Calculated properties

tetragonal MnMgBaN2 in P4/nmm / r²SCAN / magnetic moment: 0.0 μB per atom
monoclinic NbO2F in Cc / DD-RSH-CAM with spin-orbit coupling / calculated band gap: 5.2 eV; vs experimental value: NbO2F (alloy, Pm-3m): band gap = 3.2 eV
CuAu-I-type PtMn / r²SCAN / site magnetic moment (max.): 4.04 μB / saturation magnetization: 0.00 T / spin polarization ratio at the Fermi energy (absolute value): 0.00 % / magnetic energy difference ΔE = E_other − E_FM (lowest-energy other order): -184 meV per magnetic atom; vs experimental value: ordered moment = 4.3 μB (for Mn, neutron diffraction)
SrW2O7 in P-1 / the learned potential PET-MAD, at its own relaxed structure and not DFT's / equilibrium volume predicted by a machine-learned interatomic potential: 16.20 Å³ per atom / formation energy from a machine learning potential at its own optimized geometries: -2.580 eV atom⁻¹ / MLIP energy above competing phases (MLIP-relaxed structures): 86 meV per atom